Calculated properties

revPBE run on cubic Sr(NO3)2 (strontium dinitrate) in Pa-3, #205 finished: volume = 14.9 Å³/atom [observed: volume = 13.29 Å³/atom (173 K, diffraction)]
DD-r2SCANH run on cristobalite-type boron orthophosphate in I-4, #82, based on the r2SCAN crystal structure finished: calculated direct gap Eg^dir = 12.36 eV